Simulation summary

According to DFT (r2SCAN), YSc3AlN5 (Imm2) has a lattice parameter along the a axis of 3.177 Å, a unit-cell parameter b of 4.578 Å, a c lattice constant of 15.94 Å, a theoretical density of 4.597 g/cc and an avg. NN distance rNN of 2.191 Å.

At the hybrid DFT (HSE06) level, AlGa₄As₂Sb₃ (Imm2) (-2% biaxial strain in the (100) plane) shows a lattice parameter along the a axis of 4.264 Å, a unit-cell parameter b of 20.61 Å, a c lattice constant of 5.834 Å, a theoretical density of 5.316 g/cc, an avg. NN distance rNN of 2.500 Å and a shortest As nearest-neighbour distance of 2.430 Å.

According to HSE06+D3, Nb2O5 (P-1) (at 12 GPa) has a lattice parameter along the a axis of 3.783 Å, a unit-cell parameter b of 4.032 Å, a c lattice constant of 5.154 Å, a theoretical density of 6.082 g/cc, an avg. NN distance rNN of 1.857 Å and a shortest O nearest-neighbour distance of 1.826 Å. As measured, Nb2O5 (phase not stated) at ambient pressure has a density of 4.46 g/cm³.

According to DFT (r2SCAN), Ti2PdNiSi4 (Pm) (-3.6% uniaxial strain along [010]) has a lattice parameter along the a axis of 4.973 Å, a unit-cell parameter b of 3.691 Å, a c lattice constant of 6.007 Å, a theoretical density of 5.661 g/cc, an avg. NN distance rNN of 2.421 Å and a shortest Si nearest-neighbour distance of 2.332 Å.

At the DFT (r2SCAN) level, Sn₄SSeTe₂ (C2/m) shows a lattice parameter along the a axis of 14.35 Å, a unit-cell parameter b of 4.351 Å, a c lattice constant of 7.530 Å, a theoretical density of 6.036 g/cc, an avg. NN distance rNN of 3.012 Å and a conventional-cell β of 100.1 °.

At the DFT (r2SCAN) level, vanadium hafnium tantalum oxide (VHfTaO₆) (P4₂nm) shows a lattice parameter along the a axis of 4.729 Å, a c lattice constant of 9.298 Å, a theoretical density of 8.088 g/cc and an avg. NN distance rNN of 2.002 Å.

According to DFT (PBEsol), magnesium iron oxide (Mg₂FeO₄) (Cmmm) (spins parallel) has a lattice parameter along the a axis of 5.946 Å, a unit-cell parameter b of 8.255 Å, a c lattice constant of 2.882 Å, a theoretical density of 3.955 g/cc and an avg. NN distance rNN of 1.945 Å.

At the DFT (r2SCAN) level, AgCu2 (Cmcm) shows a lattice parameter along the a axis of 8.604 Å, a unit-cell parameter b of 4.384 Å, a c lattice constant of 4.285 Å, a theoretical density of 9.656 g/cc, an avg. NN distance rNN of 2.532 Å and a shortest Cu nearest-neighbour distance of 2.488 Å.

According to DFT (r2SCAN), the Y-Ni-Cu compound YNiCu (Pmma) (+2% biaxial strain in the (100) plane) has a lattice parameter along the a axis of 3.926 Å, a unit-cell parameter b of 3.776 Å, a c lattice constant of 7.262 Å, a theoretical density of 6.513 g/cc, an avg. NN distance rNN of 2.533 Å and a shortest Y nearest-neighbour distance of 2.936 Å.

According to DFT (PBEsol), ZnEuSbF (P4/nmm) has a lattice parameter along the a axis of 4.236 Å, a c lattice constant of 9.038 Å, a theoretical density of 7.335 g/cc, an avg. NN distance rNN of 2.607 Å, a shortest Sb nearest-neighbour distance of 2.711 Å and a longest Sb–neighbour distance in the first coordination sphere of 2.711 Å. When it is measured, a = 4.285, c = 9.424 Å (powder).

At the DFT (PBEsol) level, CuAu-ordered Ga₂PAs (P4̄m2) (-2% biaxial strain in the (001) plane) shows a lattice parameter along the a axis of 3.844 Å, a c lattice constant of 5.643 Å, a theoretical density of 4.885 g/cc, an avg. NN distance rNN of 2.369 Å, a shortest As nearest-neighbour distance of 2.415 Å and a longest As–neighbour distance in the first coordination sphere of 2.415 Å.

At the DFT (r2SCAN) level, W2B (I4/mcm) (at 6 GPa) shows a lattice parameter along the a axis of 5.528 Å, a c lattice constant of 4.735 Å, a theoretical density of 17.37 g/cc, an avg. NN distance rNN of 2.369 Å, a shortest W nearest-neighbour distance of 2.369 Å and a longest W–neighbour distance in the first coordination sphere of 3.022 Å. Experiment gives W2B (I4/mcm) at ambient pressure a = 5.568, c = 4.744 Å (powder, X-ray diffraction). Experiment gives W2B (tetragonal, I4/mcm) at ambient pressure a density of 17.09 g/cm³ (theoretical (X-ray) density).

According to DFT (r2SCAN), CuBSeS (P4̄) has a lattice parameter along the a axis of 5.141 Å, a c lattice constant of 9.347 Å, a theoretical density of 4.985 g/cc and an avg. NN distance rNN of 2.080 Å.

According to hybrid DFT (HSE06), lithium barium bismuth antimonide (Li₂Ba₂BiSb) (Imma) (+2% biaxial strain in the (001) plane) has a lattice parameter along the a axis of 7.192 Å, a unit-cell parameter b of 7.191 Å, a c lattice constant of 15.06 Å, a theoretical density of 5.280 g/cc, an avg. NN distance rNN of 3.134 Å and a shortest Bi nearest-neighbour distance of 3.019 Å.

According to DFT (r2SCAN), Ta2WMoN4 (P3m1) (at 4 GPa) has a lattice parameter along the a axis of 2.873 Å, a c lattice constant of 11.58 Å, a theoretical density of 13.99 g/cc, an avg. NN distance rNN of 2.172 Å, a shortest Mo nearest-neighbour distance of 2.185 Å and a longest Mo–neighbour distance in the first coordination sphere of 2.268 Å.

According to DFT (r2SCAN), FeBaSbO₆ (P312) (spins ferromagnetic) has a lattice parameter along the a axis of 5.133 Å, a c lattice constant of 5.773 Å, a theoretical density of 5.180 g/cc and an avg. NN distance rNN of 1.969 Å.